{"compound": "monoclinic NiCu2SiO5", "space_group": "C2/c", "method": "r²SCAN+U", "largest atomic magnetic moment [μB]": 1.69, "magnetization [T]": 0.00, "min(E_non-FM) − EFM [meV per magnetic atom]": -38}
{"compound": "NiAsO3", "space_group": "P1", "method": "DFT (r2SCAN)", "largest atomic magnetic moment [μB]": 1.65, "magnetization [T]": 0.00, "min(E_non-FM) − EFM [meV per magnetic atom]": -15}
{"compound": "tetragonal Au2Mn", "space_group": "I4/mmm", "method": "DFT (r2SCAN)", "remark": "the magnetic order is undecided", "largest atomic magnetic moment [μB]": 4.16, "magnetization [T]": 0.98, "modulus of the electron spin polarization P(EF) [%]": 15, "min(E_non-FM) − EFM [meV per magnetic atom]": 1, "experiment": "ordered moment 3 μB (CaC2 type, for Mn), saturation moment per atom 1.16 μB (tetragonal, in a saturating field, field-induced ferromagnetic state, extrapolated to infinite field and 0 K, magnetization)"}
{"compound": "orthorhombic Ti3ZrN", "space_group": "Cmcm", "method": "DFT (r2SCAN)", "remark": "the magnetic order is undecided", "largest atomic magnetic moment [μB]": 0.05, "magnetization [T]": 0.01, "modulus of the electron spin polarization P(EF) [%]": 6, "min(E_non-FM) − EFM [meV per magnetic atom]": 0.0}
{"compound": "orthorhombic Al3Y6O", "space_group": "Cmc2_1", "method": "DFT (r2SCAN)", "remark": "the magnetic order is undecided", "largest atomic magnetic moment [μB]": 0.07, "magnetization [T]": 0.03, "modulus of the electron spin polarization P(EF) [%]": 9}
{"compound": "Sc5Bi2", "space_group": "Cmcm", "method": "r²SCAN+rVV10", "remark": "the magnetic order is undecided", "largest atomic magnetic moment [μB]": 0.34, "magnetization [T]": 0.04, "modulus of the electron spin polarization P(EF) [%]": 13, "min(E_non-FM) − EFM [meV per magnetic atom]": -1}
{"compound": "cubic CrIn3O6", "space_group": "Ia-3", "method": "DFT (r2SCAN)", "largest atomic magnetic moment [μB]": 2.49, "magnetization [T]": 0.00, "min(E_non-FM) − EFM [meV per magnetic atom]": -3}
{"compound": "hexagonal Fe3Zr", "space_group": "P6_3/mmc", "method": "DFT (r2SCAN)", "largest atomic magnetic moment [μB]": 2.68, "magnetization [T]": 1.23, "modulus of the electron spin polarization P(EF) [%]": 3, "min(E_non-FM) − EFM [meV per magnetic atom]": 195}
{"compound": "triclinic Ti4Ca4O11", "space_group": "P1", "method": "r²SCAN+U", "largest atomic magnetic moment [μB]": 0.69, "magnetization [T]": 0.00, "min(E_non-FM) − EFM [meV per magnetic atom]": -28}
{"compound": "tetragonal VCaO2", "space_group": "I4_1/amd", "method": "DFT (r2SCAN)", "largest atomic magnetic moment [μB]": 2.15, "magnetization [T]": 0.00, "min(E_non-FM) − EFM [meV per magnetic atom]": -146}
{"compound": "Cu4O3", "space_group": "I41/amd", "method": "DFT (r2SCAN)", "largest atomic magnetic moment [μB]": 0.57, "magnetization [T]": 0.00, "min(E_non-FM) − EFM [meV per magnetic atom]": -30, "experiment": "ordered moment 0.46 μB (single crystal, for Cu, single-crystal neutron diffraction)"}
{"compound": "triclinic Fe9Ca4O17", "space_group": "P1", "method": "r²SCAN+U", "remark": "the magnetic order is undecided", "largest atomic magnetic moment [μB]": 3.98, "magnetization [T]": 0.00, "min(E_non-FM) − EFM [meV per magnetic atom]": -96}